Compound & Symmetry & Case & experiment & Functional & Remark & Result \\
\hline
LiSmPd₂P₂ & #164 & +1.2% uniaxial deformation along [11̄00] & - & PBEsol & - & cell length a 4.130 Å; unit cell dimension c 6.578 Å; theoretical density 7.453 g cm⁻³; average nearest-neighbor distance 2.533 Å; distance from palladium to the closest atom in its first coordination shell 2.410 Å; distance from palladium to the furthest atom in its first coordination sphere 2.597 Å \\
In₃B₂PAs₄ & #44 & - & - & r2SCAN & - & cell length a 3.809 Å; cell parameter along the b axis 3.841 Å; unit cell dimension c 29.22 Å; theoretical density 5.413 g cm⁻³; average nearest-neighbor distance 2.337 Å \\
minium (lead(II,IV) oxide) & - & -3.6% uniaxial deformation along [110] & unstrained Pb3O4 (minium, P42/mbc): a = 8.8, c = 6.56 Å, density = 9100 kg/m³ & r2SCAN & - & cell length a 8.774 Å; unit cell dimension c 6.706 Å; theoretical density 8.829 g cm⁻³; average nearest-neighbor distance 2.191 Å; distance from lead to the closest atom in its first coordination shell 2.124 Å; distance from lead to the furthest atom in its first coordination sphere 2.340 Å \\
C₆Br₄O₆Ru₂ & #12 & pressure: 8 GPa & - & HSE06+D3 & - & cell length a 9.682 Å; cell parameter along the b axis 6.854 Å; unit cell dimension c 8.646 Å; theoretical density 4.168 g cm⁻³; average nearest-neighbor distance 1.520 Å; distance from bromine to the closest atom in its first coordination shell 2.511 Å \\
BaAu₂SiSe₄ & #23 & - & - & HSE06 & - & cell length a 6.603 Å; cell parameter along the b axis 8.192 Å; unit cell dimension c 8.330 Å; theoretical density 6.451 g cm⁻³; average nearest-neighbor distance 2.470 Å \\
FeCoPd4Ni5 & Cm & -1.5% biaxial strain in the (001) plane & - & PBEsol & - & cell length a 12.90 Å; cell parameter along the b axis 3.593 Å; unit cell dimension c 5.886 Å; theoretical density 10.52 g cm⁻³; average nearest-neighbor distance 2.473 Å; distance from cobalt to the closest atom in its first coordination shell 2.439 Å \\
BaPbSn₂O₆ & #38 & - & - & r2SCAN & - & cell length a 4.128 Å; cell parameter along the b axis 8.256 Å; unit cell dimension c 8.208 Å; theoretical density 8.049 g cm⁻³; average nearest-neighbor distance 2.176 Å; distance from barium to the closest atom in its first coordination shell 2.820 Å \\
LaNd₂SnO & #123 & - & - & PBEsol & - & cell length a 4.867 Å; unit cell dimension c 4.991 Å; theoretical density 7.896 g cm⁻³; average nearest-neighbor distance 2.647 Å; distance from oxygen to the closest atom in its first coordination shell 2.433 Å; distance from oxygen to the furthest atom in its first coordination sphere 2.496 Å \\
CdAsP & C2 & at 0.5 GPa & - & r2SCAN & - & cell length a 7.382 Å; cell parameter along the b axis 5.671 Å; unit cell dimension c 6.384 Å; theoretical density 5.681 g cm⁻³; average nearest-neighbor distance 2.495 Å; distance from cadmium to the closest atom in its first coordination shell 2.849 Å \\
LuCuO₂ & #194 & - & - & PBEsol & - & cell length a 3.422 Å; unit cell dimension c 11.35 Å; theoretical density 7.808 g cm⁻³; average nearest-neighbor distance 1.915 Å \\
La2Zr2O7 & Fd-3m & - & a = 10.793 Å (298 K), density = 5940 kg/m³ & HSE06 & - & cell length a 10.78 Å; theoretical density 6.064 g cm⁻³; average nearest-neighbor distance 2.163 Å; distance from lanthanum to the closest atom in its first coordination shell 2.335 Å; distance from lanthanum to the furthest atom in its first coordination sphere 2.634 Å \\
V₁₀Fe & #12 & - & - & r2SCAN & - & cell length a 12.01 Å; cell parameter along the b axis 4.242 Å; unit cell dimension c 6.350 Å; theoretical density 6.638 g cm⁻³; average nearest-neighbor distance 2.482 Å; angle β between the conventional lattice vectors a and c 119.1 deg \\
ZrNb₂N & #129 & - & - & PBEsol & - & cell length a 3.277 Å; unit cell dimension c 11.17 Å; theoretical density 8.059 g cm⁻³; average nearest-neighbor distance 2.302 Å \\
AuAg2Sn4 & C2/m & +3% biaxial strain in the (001) plane & - & r2SCAN & - & cell length a 13.63 Å; cell parameter along the b axis 4.563 Å; unit cell dimension c 5.673 Å; theoretical density 8.745 g cm⁻³; average nearest-neighbor distance 2.845 Å; distance from gold to the closest atom in its first coordination shell 2.843 Å \\
A15 Cr₃Pt & - & pressure: 2.5 GPa & Cr3Pt (A15, Pm-3n) at ambient pressure: a = 4.706 Å & r2SCAN & - & cell length a 4.616 Å; theoretical density 11.86 g cm⁻³; average nearest-neighbor distance 2.376 Å; distance from chromium to the closest atom in its first coordination shell 2.308 Å; distance from chromium to the furthest atom in its first coordination sphere 2.827 Å; relative volume variation -0.862 % \\
Al₇Sb₅As₂ & #160 & biaxial ε∥ = -1%, (0001) plane & - & r2SCAN & - & cell length a 4.229 Å; unit cell dimension c 73.69 Å; theoretical density 4.135 g cm⁻³; average nearest-neighbor distance 2.575 Å; distance from antimony to the closest atom in its first coordination shell 2.626 Å; distance from antimony to the furthest atom in its first coordination sphere 2.670 Å \\
CoTi₂Si₂ & #12 & - & - & r2SCAN & - & cell length a 9.436 Å; cell parameter along the b axis 3.718 Å; unit cell dimension c 8.896 Å; theoretical density 5.096 g cm⁻³; average nearest-neighbor distance 2.355 Å; angle β between the conventional lattice vectors a and c 118.3 deg \\
V8O15 & P-1 & - & a = 5.42 Å (four-circle X-ray diffraction, on the paper's own axes) & r2SCAN & - & cell length a 5.414 Å; cell parameter along the b axis 6.996 Å; unit cell dimension c 13.13 Å; theoretical density 4.722 g cm⁻³; average nearest-neighbor distance 1.853 Å; distance from vanadium to the closest atom in its first coordination shell 1.726 Å \\
PbSi4C4Sn & Cm & - & - & PBEsol & - & cell length a 11.28 Å; cell parameter along the b axis 3.241 Å; unit cell dimension c 8.367 Å; theoretical density 5.933 g cm⁻³; average nearest-neighbor distance 2.008 Å; angle β between the conventional lattice vectors a and c 117.1 deg \\
Ag₂HfS₂Se & #12 & -1% uniaxial deformation along [010] & - & HSE06 & - & cell length a 19.65 Å; cell parameter along the b axis 3.810 Å; unit cell dimension c 7.399 Å; theoretical density 6.445 g cm⁻³; average nearest-neighbor distance 2.473 Å; distance from selenium to the closest atom in its first coordination shell 2.567 Å \\
WV₂Se₄Te₂ & #156 & non-spin-polarized & - & rev-vdW-DF2 & - & cell length a 3.385 Å; unit cell dimension c 20.16 Å; theoretical density 7.112 g cm⁻³; average nearest-neighbor distance 2.576 Å \\
ordered InP₀.₈Sb₀.₂ & #119 & -1.5% uniaxial deformation along [001] & - & r2SCAN & - & cell length a 4.293 Å; unit cell dimension c 29.67 Å; theoretical density 4.979 g cm⁻³; average nearest-neighbor distance 2.592 Å; distance from antimony to the closest atom in its first coordination shell 2.764 Å; distance from antimony to the furthest atom in its first coordination sphere 2.764 Å \\
platinum monogermanide (PtGe) & #194 & - & - & r2SCAN & - & cell length a 3.834 Å; unit cell dimension c 5.384 Å; theoretical density 12.97 g cm⁻³; average nearest-neighbor distance 2.590 Å \\
RaCrS₂ & #129 & - & - & PBEsol & - & cell length a 4.598 Å; unit cell dimension c 9.097 Å; theoretical density 5.910 g cm⁻³; average nearest-neighbor distance 2.584 Å; distance from radium to the closest atom in its first coordination shell 3.179 Å; distance from radium to the furthest atom in its first coordination sphere 3.823 Å \\
VRuFePt & Pmmm & - & - & r2SCAN & doubtful & cell length a 3.598 Å; cell parameter along the b axis 3.826 Å; unit cell dimension c 3.979 Å; theoretical density 12.22 g cm⁻³; average nearest-neighbor distance 2.626 Å \\
Ti₃PtS₈ & #166 & - & - & HSE06+D3 & - & cell length a 6.761 Å; unit cell dimension c 17.99 Å; theoretical density 4.163 g cm⁻³; average nearest-neighbor distance 2.396 Å; distance from sulfur to the closest atom in its first coordination shell 2.393 Å; distance from sulfur to the furthest atom in its first coordination sphere 2.415 Å \\
BaIn₄Sb₂ & #12 & - & - & PBEsol & - & cell length a 11.95 Å; cell parameter along the b axis 5.085 Å; unit cell dimension c 8.895 Å; theoretical density 6.679 g cm⁻³; average nearest-neighbor distance 2.984 Å; angle β between the conventional lattice vectors a and c 129.4 deg \\
Sn2Ge6Se6TeS & Imm2 & - & - & r2SCAN & - & cell length a 8.152 Å; cell parameter along the b axis 8.176 Å; unit cell dimension c 11.75 Å; theoretical density 5.542 g cm⁻³; average nearest-neighbor distance 2.619 Å \\
Fe₃Au₈ & #12 & FM spin arrangement & - & r2SCAN & - & cell length a 9.137 Å; cell parameter along the b axis 3.995 Å; unit cell dimension c 10.16 Å; theoretical density 16.12 g cm⁻³; average nearest-neighbor distance 2.777 Å; angle β between the conventional lattice vectors a and c 104.6 deg \\
AlAuB4 & P6/mmm & at 9 GPa & - & r2SCAN & - & cell length a 2.998 Å; unit cell dimension c 7.016 Å; theoretical density 8.127 g cm⁻³; average nearest-neighbor distance 1.977 Å; distance from aluminum to the closest atom in its first coordination shell 2.287 Å; distance from aluminum to the furthest atom in its first coordination sphere 2.287 Å \\
BaCaRu2O6 & Pmn21 & - & - & r2SCAN & - & cell length a 7.849 Å; cell parameter along the b axis 5.584 Å; unit cell dimension c 5.555 Å; theoretical density 6.486 g cm⁻³; average nearest-neighbor distance 2.088 Å; distance from barium to the closest atom in its first coordination shell 2.549 Å \\
Mg4ZnSe5 & R-3m & - & - & r2SCAN & - & cell length a 3.845 Å; unit cell dimension c 47.06 Å; theoretical density 4.610 g cm⁻³; average nearest-neighbor distance 2.711 Å \\